DFT results

r2SCAN+U+rVV10 gives NaWO₂F₅ (space group Fmm2, orthorhombic) a theoretical density of 3.83 g/cm^3 and a signed distance to the hull of all other phases (positive above) of 91 meV atom⁻¹.
r2SCANh predicts that HfCN₂F₂ (space group P4/mmm, tetragonal) (remark: without LO-TO splitting) has a highest Γ-point phonon frequency of 2107 1/cm.
r2SCAN+U gives VIrO₄ (space group I4₁md, tetragonal) a maximum local magnetic moment of 0.82 μB, a magnetisation μ0M of 0.00 T, an abs((N_↑ − N_↓)/(N_↑ + N_↓)) at EF of 70 % and an energy of the lowest non-ferromagnetic order relative to the ferromagnetic state of -96 meV per magnetic atom.
DFT (r2SCAN) predicts that SiP (space group I4/m, tetragonal) has a reflectance at a wavelength of 58.4 nm from time-dependent density functional theory of 7.4 %, a reflectance at a wavelength of 30.4 nm from time-dependent density functional theory of 0.19 %, an attenuation length at a wavelength of 58.4 nm from time-dependent DFT of 47.1 nm and an attenuation length at a wavelength of 30.4 nm from time-dependent DFT of 287.6 nm.
r2SCAN+rVV10 predicts that BaAs (space group P6̄2m, hexagonal) has a ΔHf of -1.3 eV per atom.
Ziman's formula (on r2SCAN's electron-phonon coupling, with PBEsol's spin-orbit correction) gives BiIn₂Te (space group P4/mmm, tetragonal) (spin-orbit: if heavy) a (1/ρ)(dρ/dT) of the phonon-limited resistivity at 300 K in r2SCAN with any SOC correction of 0.340 % per K.
hybrid DFT (HSE06) predicts that delafossite AgInO2 (space group R-3m) has a theoretical E_gap of 1.6 eV. Experiment gives it a band gap of 2.0 eV.
DFT (r2SCAN) predicts that PdNiNd₂O₅ (space group P4₁, tetragonal) has a modulus of elasticity in shear of 64 GPa and a Young modulus of 168 GPa.
HSE06, on the structure from r2SCAN+D4, of the electrons alone, at long wavelengths predicts that 2H-MoTe₂ has a birefringence Δn calculated with HSE06 of 1.426 and a n (HSE06) of 3.840. As measured, MoTe2 (P63/mmc) has a size of the birefringence of 1.54 (roughly, negative, for light of 1,550 nm, by spectroscopic ellipsometry, on exfoliated multilayer flakes) and a refractive index of 3.3 (2H, at 1550 nm, along c, spectroscopic ellipsometry).
hybrid DFT (HSE06) gives MnGe₃O₈ (space group Cmmm, orthorhombic) a maximum local magnetic moment of 2.59 μB, a magnetisation μ0M of 0.00 T and an energy of the lowest non-ferromagnetic order relative to the ferromagnetic state of -3 meV per magnetic atom.
DFT (r2SCAN) predicts that LiAl₄O₈H₃ (space group Cm, monoclinic) has a static εr of 9.
DFT (r2SCAN) gives the (110) surface of ScRh2Ga9 (space group I4/m) a surface energy σ of 0.8 J m⁻².
DD-r2SCANH with spin-orbit coupling predicts that MgKRbCl₄ (space group Pnma, orthorhombic) has a theoretical E_gap of 9.2 eV.
r2SCANh, of the electrons alone, at long wavelengths gives InGa2N3 (space group Cc) a birefringence δ of 0.015 and a refr. index of 2.427.
DFT (r2SCAN) gives Hg₂KF₅ (space group P2₁/c, monoclinic) a modulus of elasticity in shear of 20 GPa and a Young modulus of 53 GPa.
r2SCAN+rVV10 predicts that the (101) surface of C49 TiSi2 (space group Cmcm) has a WF of 4.3 eV. Experiment gives TiSi2 (Fddd) a work function of 3.95 eV.